Simulation summary

Q: What does DFT-r2SCAN give for Hf2TiSi6 in C222, orthorhombic?
A: The ρ(300 K) is 16.4 uOhm cm.

Task: estimate the DFT-PBEsol result for Ba2PtAu in Amm2, orthorhombic (at 3 gigapascals).
Answer: mean atomic volume 28.1 Å3/atom

Q: What does r2SCAN+SOC give for Na2SrPbBr6 in R3, rhombohedral?
A: The mean atomic volume is 33.6 Å3/atom.

Q: What does r2SCAN-L give for LaCuP2 in I-4m2, tetragonal (cell parameters taken from YCuP2)?
A: The theoretical VBM–CBM gap is 0.00 eV.

Task: estimate the DFT-HSE06 result for BiScO3 in R3c, rhombohedral (cell parameters taken from BiGaO3).
Answer: theoretical VBM–CBM gap 4.11 eV

Task: estimate the DFT-PBEsol result for B3N2P in I-4m2.
Answer: Debye temperature (elastic) 1448 K

Q: What does r2SCAN+D3(BJ)-ATM give for CaAl2Ga2O7 in P-1, triclinic?
A: The ε_∞ (isotropic average) is 2.893 and the long-wavelength refractive index n_∞ averaged over polarisation directions is 1.701.

Task: estimate the DFT-HSE06 result for KNaTiF6 in P312, trigonal (+3% isotropic strain within the (10-10) plane).
Answer: theoretical VBM–CBM gap 7.27 eV

Task: estimate the PBEsol+D3(BJ) result for F in I4/m, tetragonal (at 2 gigapascals) (remark: without LO-TO splitting).
Answer: highest-frequency Γ mode without LO–TO splitting 921 1/cm

Q: What does DFT-HSE06 give for TaAu in Cmme (at 5 GPa)?
A: The average DOS within approximately ±0.2 eV of the Fermi level is 0.568 states/eV per atom and the mean Fermi velocity ⟨v_F⟩ is 5.617 10⁵ m/s.

Q: What does DFT-r2SCAN give for Ti2PdNi3Al2 in P-4m2, tetragonal?
A: The average DOS within approximately ±0.2 eV of the Fermi level is 0.800 states/eV per atom.

Task: estimate the DFT-HSE06 result for CaAlInO4 in P2_1/m, monoclinic.
Answer: polycrystalline transverse sound velocity 3.170 km s⁻¹ and Debye temperature (elastic) 460.5 K

Task: estimate the DFT-r2SCAN result for Hg4SSe2Te in R3m.
Answer: lowest optical phonon frequency at Γ (imaginary shown as negative) 15.05 1/cm

Task: estimate the DFT-r2SCAN result for WTa3 in Cmmm, orthorhombic.
Answer: ρ(300 K) 13.8 uOhm cm

Task: estimate the DFT-PBEsol result for BaAu2P2 in P2_1/m, monoclinic.
Answer: mean atomic volume 20.5 Å3/atom

Task: estimate the DFT-HSE06 result for Ga3NPSb in P3m1 (at 8 GPa).
Answer: mean atomic volume 18.2 Å3/atom

Task: estimate the vdW-DF2 result for Fe4BiAs in Imma, orthorhombic.
Answer: magnetic moment per atom 1.66 μ_B/atom

Q: What does r2SCAN+rVV10 give for MoTlOCl4 in C2, monoclinic?
A: The unit-cell edge length a is 11.80 Å, the length of lattice vector b is 4.042 Å, the c is 7.334 Å, the ρ_calc is 4.617 g/cc, the average nearest-neighbor distance is 2.287 Å and the β (conventional cell) is 109.6 deg.

Task: estimate the DFT-HSE06 result for Ru3Zn2Ge in P2/m, monoclinic.
Answer: average DOS within approximately ±0.4 eV of the Fermi level 0.753 states/eV per atom

Q: What does HISS give for NiSi2 in Fm-3m, cubic (sheared by +6.75% between the [110] and [001] axes)?
A: The theoretical VBM–CBM gap is 0.00 eV.

Task: estimate the DFT-PBEsol result for ordered Ca0.8Ba0.2Te in I4/mmm, tetragonal (cell parameters taken from Ca4PbTe5) (remark: without LO-TO splitting).
Answer: highest-frequency Γ mode without LO–TO splitting 203 1/cm

Q: What does BLYP give for CaSc2ZrO6 in R-3, rhombohedral (remark: doubtful)?
A: The hole eff. mass (directional harmonic avg.) is 1.242 m_0.

Q: What does PET-OMAD-S (machine-learned potential) give for Au3InSnBi in R3, rhombohedral (sheared by +5.4% between the [11-20] and [1-100] axes) (remark: without LO-TO splitting)?
A: The highest-frequency Γ mode without LO–TO splitting is 153 1/cm.

Task: estimate the CHGNet 0.3.0 (machine-learned potential) result for zinc-blende ZnO (remark: without LO-TO splitting).
Answer: highest-frequency Γ mode without LO–TO splitting 336 1/cm
When ZnO (P63mc) is measured, the highest zone-centre phonon is 552 cm⁻¹ (the silent B1 mode, at 10 K, by inelastic neutron scattering, on a single crystal).

Task: estimate the DFT-PBEsol result for IrCuAl2 in Fm-3m, cubic.
Answer: theoretical VBM–CBM gap 0.00 eV

Task: estimate the SevenNet-0 (machine-learned potential) result for Zr2Zn3Si in Pmm2.
Answer: compression modulus 109 GPa

Q: What does PBEsol+DMFT give for L12 Ni3Ge in Pm-3m?
A: The largest screened d-shell local moment in the paramagnetic phase is 0.084 μ_B, the max. d-shell μ_inst is 1.004 μ_B and the ratio of the quasiparticle effective mass to the band mass is 1.561.

Task: estimate the revPBE0 result for TlCaRhI6 in P312.
Answer: theoretical min. direct gap 3.164 eV, modulus of rigidity (Hill average) 4.24 GPa, Young's modulus E in the Hill approximation 11.18 GPa, C11 22.51 GPa, C12 11.80 GPa and C13 5.88 GPa

Q: What does rev-vdW-DF2 give for TiTaCu2 in P-6m2, hexagonal?
A: The average DOS within approximately ±0.2 eV of the Fermi level is 1.041 states/eV per atom.

Q: What does r2SCAN+D4+SOC give for delafossite CuInO2 in R-3m, rhombohedral (sheared by +1.2% between the [0001] and [1-100] axes)?
A: The energy relative to the unstrained structure is 0.110 meV/atom and the σ_shear is 0.216 GPa.

Q: What does DFT-r2SCAN give for Y2Pt3Cu in R-3m, rhombohedral?
A: The mean atomic volume is 18.0 Å3/atom.

Q: What does PET-OMat-S (machine-learned potential) give for InGa2AlAs4 in Amm2 (-3% uniaxial strain along [100], other dimensions held) (remark: without LO-TO splitting)?
A: The highest-frequency Γ mode without LO–TO splitting is 347 1/cm.